{"formula": "GaBa₃SiH₅", "sg": "R3m", "xc": "r²SCAN", "cell volume per atom [A^3/atom]": 20.7}
{"formula": "ThSrF₆", "sg": "Cmmm", "xc": "r²SCAN", "net spin moment [μB/atom]": 0.00}
{"formula": "Fe₂LiO₃", "sg": "C2/m", "xc": "r2SCAN+U", "cell volume per atom [A^3/atom]": 9.2}
{"formula": "Rh₂Ge₃Te₃", "sg": "R3̄", "xc": "r²SCAN", "mass density [g/cm^3]": 7.37, "energy above the convex hull of competing phases [meV/atom]": -18, "cohesive energy [eV atom⁻¹]": 4.09}
{"formula": "BeP2O6", "sg": "C2", "xc": "r²SCAN", "calculated VBM–CBM gap [eV]": 6.78}
{"formula": "magnesium indium selenide", "sg": "C2/m", "xc": "r2SCAN+rVV10", "net spin moment [μB/atom]": 0.00}
{"formula": "nickel monoboride", "sg": "P6₃/mmc", "measured": "NiB (orthorhombic, Cmcm): formation enthalpy -0.24 eV/atom (298 K)", "xc": "r²SCAN", "formation energy [eV atom⁻¹]": -0.10}
{"formula": "UBaRa₂O₆", "sg": "P1", "xc": "r²SCAN", "shear modulus G [GPa]": 20, "Young's modulus [GPa]": 56}
{"formula": "Fe₅B₂", "sg": "C2/c", "xc": "r²SCAN", "cell volume per atom [A^3/atom]": 9.8}
{"formula": "BeSrSi", "sg": "P6₃/mmc", "xc": "GGA-PBE", "mass density [g/cm^3]": 3.20, "cohesive energy [eV atom⁻¹]": 3.57, "DOS at the Fermi level [per eV per atom]": 0.30}
{"formula": "HgNa₄Sb₂", "sg": "R3̄m", "xc": "r2SCAN+rVV10", "formation energy [eV atom⁻¹]": -0.44}
{"formula": "NpSe₃", "sg": "Pm3̄n", "xc": "r2SCAN+rVV10", "calculated VBM–CBM gap [eV]": 0.00}
{"formula": "cobaltkieserite (CoSO₄·H₂O)", "measured": "formation enthalpy -1199 kJ/mol for CoH2SO5 (298.15 K, compiled experimental value)", "xc": "r2SCAN+U", "formation energy [eV atom⁻¹]": -1.43}
{"formula": "In4VF7", "sg": "Cm", "xc": "r2SCAN+U", "remark": "the magnetic order is undecided", "net spin moment [μB/atom]": 0.17}
{"formula": "MoSrF₆", "sg": "I4/m", "xc": "r²SCAN", "mass density [g/cm^3]": 2.97, "cohesive energy [eV atom⁻¹]": 4.87}
{"formula": "AlNiLa₂O₆", "sg": "R32", "xc": "PBEsol+DMFT at 600 K, paramagnetic", "DMFT mass enhancement": 3.3, "DMFT Sommerfeld coefficient C_el/T per formula unit [mJ/(mol K²)]": 45.3, "largest DMFT instantaneous on-site magnetic moment (z component) [Bohr magnetons]": 1.41, "largest screened local moment along one axis from paramagnetic DMFT [Bohr magnetons]": 0.8, "DMFT band gap in the paramagnetic phase [eV]": 0.0}
{"formula": "PbBaLi₂F₆", "sg": "Fm3̄m", "xc": "r²SCAN", "net spin moment [μB/atom]": 0.00}
{"formula": "LiV3O4", "sg": "C2/m", "xc": "r2SCAN+U", "site magnetic moment (max.) [Bohr magnetons]": 1.97, "magnetic polarization J [T]": 0.00, "min(E_non-FM) − E_FM [meV per magnetic atom]": -248}
{"formula": "ZrCoI₅Br", "sg": "C2/m", "xc": "r2SCAN+U", "mass density [g/cm^3]": 4.22, "energy above the convex hull of competing phases [meV/atom]": 35}
{"formula": "Fe3O4F", "sg": "Cc", "xc": "r²SCAN", "site magnetic moment (max.) [Bohr magnetons]": 3.81, "magnetic polarization J [T]": 0.00, "min(E_non-FM) − E_FM [meV per magnetic atom]": -278}
{"formula": "P₂S₂I₄", "sg": "C2/m", "xc": "r2SCAN+D4", "cell volume per atom [A^3/atom]": 39.5}
{"formula": "lead(II) disulfate", "sg": "C2/c", "xc": "r2SCANh", "calculated VBM–CBM gap [eV]": 6.18}
{"formula": "Ag2O3", "sg": "Fdd2", "measured": "volume 12.36 Å³/atom (diffraction)", "xc": "r²SCAN", "cell volume per atom [A^3/atom]": 12.5}
{"formula": "Cr3F8", "sg": "Cmmm", "xc": "r2SCAN+U", "formation energy [eV atom⁻¹]": -2.90}
{"formula": "AgRbBr₂", "sg": "Cmcm", "xc": "r2SCAN+rVV10", "net spin moment [μB/atom]": 0.00}
{"formula": "V₂LiF₅", "sg": "Imm2", "xc": "r2SCAN+U", "formation energy [eV atom⁻¹]": -3.00}
{"formula": "FeGd₃O₆", "sg": "Cmc2₁", "xc": "r²SCAN", "net spin moment [μB/atom]": 1.60}
{"formula": "CoFeZr", "sg": "Imma", "xc": "GGA-PBE", "site magnetic moment (max.) [Bohr magnetons]": 1.85, "magnetic polarization J [T]": 0.58, "absolute spin polarisation at the Fermi level [%]": 42, "min(E_non-FM) − E_FM [meV per magnetic atom]": 3}
{"formula": "KBrO4", "sg": "I41/a", "measured": "KBrO4 (Pnma): volume 16.50 Å³/atom (diffraction)", "xc": "r²SCAN", "cell volume per atom [A^3/atom]": 16.3}
{"formula": "TaOs", "sg": "P4/mmm", "xc": "r²SCAN", "remark": "the magnetic order is undecided", "site magnetic moment (max.) [Bohr magnetons]": 0.18, "magnetic polarization J [T]": 0.07, "absolute spin polarisation at the Fermi level [%]": 24, "min(E_non-FM) − E_FM [meV per magnetic atom]": 1.1}
{"formula": "caesium tetrachloroferrate(III)", "sg": "I4₁/a", "xc": "r2SCAN+rVV10", "calculated E_g (direct) [eV]": 2.40}
{"formula": "lithium manganese dioxide", "sg": "Imma", "measured": "LiMnO2 (orthorhombic, Pmmn): density 4.2 g/cm³", "xc": "r2SCAN+U", "mass density [g/cm^3]": 4.42, "energy above the convex hull of competing phases [meV/atom]": 63, "DOS at the Fermi level [per eV per atom]": 0.22}